DFT results

LaTaO4 (Cmc21), Te substituting for Ta, 1 in 4 / GGA-PBEsol (remark: doubtful: the moment doesn't fit the electron count, so bands are partly filled on this k-mesh) / M_tot per cell: 0.501 Bohr magnetons / highest spin moment of any atom: 0.081 Bohr magnetons
Zn4CuNiSe8 (F-43m) / TM / calculated bandgap energy: 0.00 eV
orthorhombic Ti3W4(010) (Fmm2), 11.3 Å thin film / r2SCAN+rVV10 / work function φ: 4.76 eV
Pd2Au3In2, slab cut parallel to the (100) plane, roughly 9 angstroms thick, using the ordered phase's crystallographic axes, outermost palladium atoms replaced by silver / GGA-PBEsol / work function φ: 4.36 eV
NbRu5Al4 (P4/mmm), (110) surface, 8.6 Å film / rev-vdW-DF2 / work function φ: 5.03 eV
orthorhombic iridium monosilicide / GGA-PBEsol / formation enthalpy: -0.73 eV atom⁻¹ [observed: formation enthalpy -127.6 kJ/mol (powder, high-temperature mixing calorimetry)]
tetragonal Hf5MoFe4 (P4/mmm) / HSE06 hybrid DFT (remark: doubtful: it includes the strain energy of another functional's geometry) / formation enthalpy: 0.12 eV atom⁻¹
tetragonal Cs4TeHI (I4mm) / MS1 / m_e*: 0.42 m_e